Simulation summary

crystal, space group, system, method, remark, result, experiment
AlCsS2, "R-3m, rhombohedral", -, LAK, -, hole effective mass mh* harmonically averaged over directions 0.796 m0, -
Ir3CoLa2B4C2, "C222, orthorhombic", -, MACE-MPA-0 (machine-learned potential), -, mean atomic volume 12.8 Å³/atom, -
Ga4Ni4Ru3FeMn4, "P-43m, cubic", uniaxially strained by +1.5% along [111], DFT (r2SCAN), doubtful, density of states N(E) averaged over approximately EF ± 0.4 eV 0.523 states/eV per atom; spin polarisation near the Fermi level 60.51 %; strain energy 2.626 meV atom⁻¹, -
Mn7CuO8, P4/mmm, on the lattice of Mg7CuO8, DFT (PBEsol), -, theoretical energy gap 0.00 eV, -
Ga, R-3m, "-2.25% biaxial strain in the (0001) plane, other dimensions held", PET-MAD-S 1.6 (machine-learned potential), -, "strain energy 8.600 meV atom⁻¹; average in-plane normal stress (+ tensile, − compressive) -3.038 GPa", -
alpha-CoNaO2, -, -, PET-MAD-S 1.6+D3(BJ) (machine-learned potential), -, lowest optical-branch frequency at the BZ center (negative for an imaginary mode) 209.9 cm-1, -
Cd4Sn3S3Se4, "R3m, rhombohedral", -, DFT (r2SCAN), -, density of states N(E) averaged over approximately EF ± 0.4 eV 0.068 states/eV per atom, -
Al3In2Sc2N7, "Cm, monoclinic", uniaxially strained by -0.8% along [010], DFT (PBEsol), doubtful, hole effective mass mh* harmonically averaged over directions 1.077 m0, -
Cd5ZnS2Te4, Cm, "+3% biaxial strain in the (001) plane, other dimensions held", DFT (r2SCAN), doubtful: two programs disagree under PBEsol, strain energy 16.30 meV atom⁻¹, -
AlGaSTeSe, "P1, triclinic", "(100) biaxial strain, ε = -1%", SevenNet-0+D3(BJ) (machine-learned potential), -, "strain energy 1.270 meV atom⁻¹; average in-plane normal stress (+ tensile, − compressive) -0.830 GPa", -
UGe2, Cmmm, +3% biaxial strain in the (100) plane, DFT (PBEsol), -, "density of states N(E) averaged over approximately EF ± 0.2 eV 1.752 states/eV per atom; spin polarisation near the Fermi level 62.62 %; largest local spin magnetic moment μ_spin 1.531 Bohr magnetons; strain energy 14.80 meV atom⁻¹; average in-plane normal stress (+ tensile, − compressive) 3.856 GPa", "unstrained UGe2 (orthorhombic, Cmmm): ordered moment = 1.4 μB (for U, quoted from earlier experiment)"
VAu, P4/mmm, -, optPBE-vdW, not the ground state; doubtful, lowest optical-branch frequency at the BZ center (negative for an imaginary mode) 147.9 cm-1, -
ordered Ba2Sn0.5Ge0.5Bi2, "Cm, monoclinic", "(010) biaxial strain, ε = +2.4%", DFT (PBEsol), -, mean atomic volume 37.8 Å³/atom, -
Al5GaP5As, Pmm2, +6.75% shear strain between [001] and [010], GLLB-SC, -, hole effective mass mh* harmonically averaged over directions 0.365 m0, -
Sn2Cu2Y, "P4/nmm, tetragonal", "(001) biaxial strain, ε = +1%", hybrid DFT (HSE06), -, mean atomic volume 20.7 Å³/atom, -
NpP, "P-6m2, hexagonal", -, hybrid DFT (HSE06), -, theoretical energy gap 0.00 eV, -
C4H11NO2Te, Pmn21, -, r2SCAN+D3(BJ), -, cell parameter a 8.088 Å; cell parameter along the b axis 6.920 Å; c lattice constant 6.114 Å; density 2.259 g/cc; mean nearest-neighbour distance 1.217 Å, -
C8H6Cl2N2, "Pca2_1, orthorhombic", -, r2SCAN+D3(BJ), -, cell parameter along the b axis 5.608 Å; c lattice constant 10.34 Å; density 1.680 g/cc; mean nearest-neighbour distance 1.242 Å, "a = 13.934, b = 5.64, c = 10.359 Å (293 K, diffraction, on the paper's own axes)"
Nb2CoIrNi8, P-4m2, -, optPBE-vdW, -, magnetic moment per atom 0.24 μB/atom, -
Ni2Lu, "Fd-3m, cubic", same cell size and shape as ScNi2, DFT (PBEsol), -, density of states N(E) averaged over approximately EF ± 0.2 eV 0.538 states/eV per atom; largest local spin magnetic moment μ_spin 0.000 Bohr magnetons, -
ordered HfIrCoIn0.5Ga0.5, "P-4m2, tetragonal", -, WC, -, theoretical energy gap 0.00 eV, -
Al4Ti3C6, R-3m, -, SevenNet-l3i5 (machine-learned potential), -, lowest optical-branch frequency at the BZ center (negative for an imaginary mode) 105.8 cm-1, -
InPd4Au, "Cmmm, orthorhombic", -, DFT (r2SCAN), -, formation enthalpy -0.34 eV atom⁻¹, -
Y2Si2O7, "Fd-3m, cubic", uniaxially strained by -0.5% along [110], hybrid DFT (HSE06), -, theoretical Eg^dir 6.798 eV, -